Calculated properties

Ga₂TiCd (P4/mmm, No. 123) was studied in PET-MAD-S 1.6 (machine-learned potential), where its mean atomic volume equals 16.8 Å^3/atom.
Within SG4, indium sesquiselenide (R3̄m, No. 166) (at 2 GPa) is found to have a mean atomic volume of 22.8 Å^3/atom. Experimentally, In2Se3 (R-3m) at ambient pressure has a volume of 27.85 Å³/atom (diffraction).